Formula & Space group & Case & Functional & Remark & Result & expt. \\
\hline
Cs₃ReH₆ & #225 & - & LDA & doubtful: it includes the strain energy of another functional's geometry & formation energy -0.25 eV per atom & - \\
Ni₆In & #148 & - & PBEsol & - & lowest zone-center optical phonon frequency (negative if imaginary) 48.04 1/cm & - \\
Ti2AlC MAX phase & P63/mmc & - & PBEsol & - & K0 146 GPa & bulk modulus 144 GPa (polycrystal, ultrasonic speeds of sound) \\
Hf2OCl5 & I4/mmm & +1% biaxial strain in the (001) plane & HSE06 & - & electronic density of states near the Fermi level (within about 0.2 eV) 0.257 states/eV per atom & - \\
CoPt₇ & #225 & ferromagnetic (001) planes stacked antiferromagnetically & r2SCAN & doubtful & total magnetic moment per atom 0.00 μ_B/atom & - \\
SrBiO3 & P21/c & +1.5% biaxial strain in the (010) plane & M06-HF & - & calculated band gap Eg 6.54 eV & - \\
Pd₂Pt₂Si & #65 & - & PBEsol & - & average volume per atom 15.0 A^3/atom & - \\
CeCu2Si2 & I4/mmm & at 12 GPa & SCAN & - & electronic density of states near the Fermi level (within about 0.2 eV) 0.697 states/eV per atom & - \\
CdAl₄As₂P₂S & #6 & +0.75% isotropic strain within the (001) plane & HSEsol & - & calculated band gap Eg 2.08 eV & - \\
Ca₃OTe₂ & #164 & - & LDA & - & electron band mass 0.41 m0 & - \\
FePb4 & P4/mcc & on the lattice of FeSn4 & HSE06 & doubtful & Hill shear modulus 14.54 GPa; Hill-averaged Young's modulus 41.73 GPa; elastic modulus C11 210.0 GPa; elastic modulus C12 104.7 GPa; elastic modulus C13 67.50 GPa; elastic modulus C33 122.0 GPa & - \\
Ti₃NbN & #221 & - & PET-OMat-S (machine-learned potential) & - & formation energy -0.74 eV per atom & - \\
chloranil (C₆Cl₄O₂) & - & under an applied pressure of 3 GPa & LDA & doubtful & electron band mass 2.64 m0 & - \\
Sc4RuCo & P4/mmm & +1.5% biaxial strain in the (001) plane, other dimensions held & PBEsol & - & total magnetic moment per atom 0.10 μ_B/atom & - \\
NaRuS₂ & #164 & - & LDA & - & calculated band gap Eg 0.00 eV & - \\
Ti₂CoPd₂Si₄ & #164 & uniaxial strain ε = -0.8% along [11-20] & PET-OMAD-S (machine-learned potential) & - & average volume per atom 15.3 A^3/atom & - \\
AlInTe₃ & #160 & - & PET-OMat-S+D3(BJ) (machine-learned potential) & - & lowest zone-center optical phonon frequency (negative if imaginary) 22.62 1/cm & - \\
CoNiCu4Al4 & Cm & at 1.5 GPa & r2SCAN & - & longest Al bond length in the first coordination shell 3.015 Å; ΔV/V0 -1.062 % & - \\
MnFe₄Co₄Ni & #99 & - & PBEsol & - & total magnetic moment per atom 1.44 μ_B/atom & - \\
C₆H₁₆O₄P₂ & #2 & - & LDA & - & calculated band gap Eg 3.35 eV & - \\
Hf₂NbS₃Te₃ & #156 & -3% isotropic strain within the (0001) plane & rev-vdW-DF2 & - & calculated band gap Eg 0.00 eV & - \\
Ni₅Cu₇ & #156 & +1.2% isotropic strain within the (0001) plane & MEAM (force field) & - & average volume per atom 11.6 A^3/atom & - \\
PuAl3 & Pm-3m & +4.5% biaxial strain in the (001) plane & mBEEF & - & electronic density of states near the Fermi level (within about 0.4 eV) 1.044 states/eV per atom; maximum site-projected spin moment 5.457 Bohr magnetons; strain-induced change in total energy 37.77 meV/atom; average in-plane stress (tensile positive) 6.513 GPa & - \\
VRh & P4/mmm & -1% uniaxial strain along [100] & r2SCAN & - & average volume per atom 13.3 A^3/atom & unstrained VRh (P4/mmm): volume 13.58 Å³/atom (diffraction) \\
Fe₃Co₄Si & #123 & - & PET-OMat-S (machine-learned potential) & - & elastic modulus C44 132.4 GPa; νH 0.283; longitudinal sound speed in the polycrystalline material 5.770 km/s; isotropic aggregate VS 3.173 km/s; elastic Debye temperature θD 469.6 K & - \\
Al₅Te₆ & #12 & fixed In₅Te₆ cell & r²SCAN-L & - & electronic density of states near the Fermi level (within about 0.4 eV) 0.330 states/eV per atom & - \\
TaNb₃AsP₃ & #8 & under an applied pressure of 15 GPa & PBEsol & - & electronic density of states near the Fermi level (within about 0.2 eV) 0.126 states/eV per atom & - \\
C6H7FO3 & P1 & at 2 GPa & mBEEF & - & calculated band gap Eg 5.69 eV & - \\
Mg₂Cu₂PAs & #187 & - & LDA & - & electronic density of states near the Fermi level (within about 0.2 eV) 0.116 states/eV per atom & - \\
Ti₅SSe₈Te & #156 & - & r²SCAN+D3(BJ) & - & formation energy -1.28 eV per atom & - \\
BaIrPtO₆ & #149 & -0.5% isotropic strain within the (0001) plane & PBEsol & doubtful & strain-induced change in total energy 0.643 meV/atom; average in-plane stress (tensile positive) -1.135 GPa & - \\
Ga₃N₂Sb & #155 & - & HSE12s & - & electron band mass 0.53 m0 & - \\